DFT results

AgMn₂InTe₄ [I-42m], +1.5% biaxial strain in (001), no Poisson relaxation
functional: HSE
calculated minimum direct energy gap: 1.969 eV
max. atomic spin moment ms: 4.636 μ_B
E(ε) − E(0): 3.869 meV per atom
average of the two in-plane principal stresses (tension taken as positive): 1.195 GPa

Pt₂Si [I4/mmm]
functional: rev-vdW-DF2
volume: 15.8 Å³/atom
lab value: volume = 15.49 Å³/atom (diffraction)

Ga₂SeTe₂ [Imm2]
functional: r²SCAN
remark: without LO-TO splitting
highest-frequency Γ mode without LO–TO splitting: 265 cm⁻¹

Cs₂KI₃ [P-3m1]
functional: GGA-PBEsol
remark: without LO-TO splitting
highest-frequency Γ mode without LO–TO splitting: 109 cm⁻¹

NbNiCu2 [P4mm]
functional: MACE-MPA-0 (machine-learned potential)
remark: doubtful: it relaxed to a cell whose proportions differ from the given one's by over 8%
lowest zone-center optical phonon frequency (negative if imaginary): 114.0 cm⁻¹

B19 VPt
functional: rVV10
DOS near EF (about ±0.2 eV): 1.063 states/eV per atom
mean Fermi velocity ⟨vF⟩: 2.990 10⁵ m/s

CaMn₂Bi₂ [I4/mmm], pressurized to 0.5 GPa
functional: PBEsol+SOC
magnetic moment per atom: 0.00 Bohr magnetons per atom

TiCo₂Al₃ [P4/mmm]
functional: PBEsol+SOC
DOS near EF (about ±0.4 eV): 0.620 states/eV per atom

TaOsP [P-62m]
functional: PET-MAD-S 1.6 (machine-learned potential)
E_f: -0.58 eV per atom

PbGe3 [C2/m]
functional: GGA-PBEsol
E_f: 0.19 eV per atom

KNaCa₂Cl₂Br₄ [Amm2]
functional: GGA-PBEsol
static εr: 8.0

Zr₂Ti₂Pd₃PtSi₄ [Fmm2]
functional: GGA-PBEsol
bulk modulus: 159 GPa